Computed values

monticellite (CaMgSiO₄) | PET-OMat, Reuss's bound at 300 K, on a structure that the potential relaxed and DFT didn't | compression modulus: 92 GPa; vs expt.: bulk modulus = 113 GPa (monticellite, 300 K)
zinc-blende InAs | BEEF-vdW | compression modulus: 45 GPa; vs expt.: bulk modulus = 57.9 GPa (from measured elastic constants)